Calculated properties

SnI2 (R-3m)
functional: r²SCAN+rVV10
calculated band gap: 1.99 eV
experiment: SnI2 (C2/m): optical gap 2.57 eV (the direct exciton band, at 13 K, by polarised reflectivity, on a single crystal)

3R-MoSe2, -1% uniaxial strain along [11-20]
functional: rVV10
calculated band gap: 0.81 eV
experiment: MoSe2 (R3m): optical gap 1.54 eV (nanostructure, 1 layer, photoluminescence)

CsRbLi4Br6 (C2/m)
functional: PBEsol+D3(BJ)
calculated band gap: 4.54 eV

chalcopyrite ZnSiAs2 (I-42d)
functional: r²SCAN
calculated band gap: 1.43 eV
experiment: band gap 1.7 eV (chalcopyrite, 298 K)

Li4RaSb2 (R-3m)
functional: PBEsol
calculated band gap: 0.45 eV

LaYCu2S4 (P-3m1), +0.75% biaxial strain in the (11-20) plane
functional: optB88-vdW
calculated band gap: 1.78 eV

tetragonal LaVO4 (I41/amd), at 1.5 GPa
functional: HSE06
calculated band gap: 4.65 eV
experiment: LaVO4 (P21/c): optical gap 3.4 eV (roughly, from a Tauc plot that assumes an indirect gap, at room temperature, by diffuse reflectance, on a polycrystal)

Ga2AlN2As (P3m1), at 2 GPa
functional: SG4
calculated band gap: 0.00 eV

SnGeO4 (I-4m2)
functional: PBEsol+D3(BJ)
calculated band gap: 1.40 eV

Hf3NbCN3 (P4/mmm)
functional: BEEF-vdW
calculated band gap: 0.00 eV

ordered Hg0.2Cd0.8Se (R3m)
functional: LDA+U
calculated band gap: 0.00 eV

BiCuSeO (P4/nmm)
functional: r²SCAN0
calculated band gap: 2.13 eV
experiment: band gap 0.8 eV (ZrSiCuAs type, indirect)